crystal, space group, functional, cell volume per atom [Å³ per atom], observed
PrIrSi, I41md, r2SCAN, 21.3, -
NaInTe2, I4/mcm, r2SCAN, 31.8, volume = 31.53 Å³/atom (diffraction)
half-Heusler ThNiSn, -, r2SCANh, 23.4, volume = 23.35 Å³/atom (diffraction)
InGaAs2, I-42d, r2SCAN, 25.5, -